optB88-vdW predicts that ZrS (P4/nmm) has a theoretical bandgap of 0.00 eV. As measured, ZrS (NaCl type, Fm-3m) has a band gap of 0 eV (a metal, no gap).
DFT-HSE06 gives GaP (F-43m) (on the lattice of InP) a theoretical bandgap of 0.49 eV. Experiment gives GaP (phase not stated) a band gap of 2.26 eV (indirect, p-type).
DFT-r2SCAN gives AgLu2Ge2 (P4/mbm) (with the lattice vectors of AgY2Ge2) a theoretical bandgap of 0.00 eV.
DFT-PBE gives YAlPAs (Pmm2) (at a pressure of 1 GPa) a theoretical bandgap of 0.57 eV.
HSE06@PBE predicts that Ag6STeBr2 (C2) (with the lattice vectors of Ag6STeI2) has a theoretical bandgap of 1.29 eV.
DFT-r2SCAN gives NaLaTi2Se6 (P4/mmm) a theoretical bandgap of 0.00 eV.
DFT-PBE gives Ca2ZrTiO6 (P4/mmm) a theoretical bandgap of 1.63 eV.
HSE06@PBE gives cubic potassium fluorosilicate (uniaxially strained by +1.6% along [001]) a theoretical bandgap of 9.39 eV. Experimentally, unstrained K2SiF6 (Fm-3m) has an optical gap of 9.6 eV (powder, 7.3 K, exciton peak in synchrotron VUV luminescence excitation spectrum).
WC gives HfSnO4 (P4/mmm) a theoretical bandgap of 0.79 eV.
GW (G₀W₀@PBE) gives NaCl-type lithium hydride (uniaxially strained by +1.5% along [110]) a theoretical bandgap of 4.74 eV.
DFT (LDA) predicts that ZrWMo2Se2Te6 (Pm) (at a pressure of 8 GPa) has a theoretical bandgap of 0.00 eV.
HSE06@PBE gives Na4Mg2SeS3 (Amm2) a theoretical bandgap of 3.40 eV.
DFT-HSE06 gives SnGe2Se3 (P3m1) a theoretical bandgap of 0.38 eV.
r2SCAN0 predicts that Ga2PSb (P-4m2) has a theoretical bandgap of 1.79 eV.
PBE+D3(BJ) predicts that AgInBi (Imm2) (uniaxially strained by +2% along [010]) has a theoretical bandgap of 0.00 eV.
DFT-r2SCAN gives PbGeC2 (P-4m2) (uniaxially strained by -2% along [110]) a theoretical bandgap of 0.45 eV.
rev-vdW-DF2 gives Nb2WMoS8 (P-6m2) (ε = +1% along [11-20], all other strain components zero) a theoretical bandgap of 0.00 eV.
DFT (LDA) gives MnNi3Al2 (P4/mmm) a theoretical bandgap of 0.00 eV.
PW91 predicts that TaFe6Si6 (P6/mmm) (remark: not the ground state) has a theoretical bandgap of 0.00 eV.
HSE06@PBE predicts that Pb2ZrSnO6 (Fm-3m) has a theoretical bandgap of 3.67 eV.
DFT-r2SCAN predicts that NiZnSe2 (R-3m) (-1.6% (0001) biaxial strain) has a theoretical bandgap of 0.00 eV.
optB88-vdW predicts that TaMo3S5Te3 (Pm) (-2.4% biaxial strain in the (001) plane) has a theoretical bandgap of 0.00 eV.
DFT-PBEsol gives HfZr3O8 (P-4m2) a theoretical bandgap of 4.07 eV.
DFT-PBEsol predicts that Si2GeO6 (C2) (+1.2% biaxial strain in the (001) plane) has a theoretical bandgap of 4.48 eV.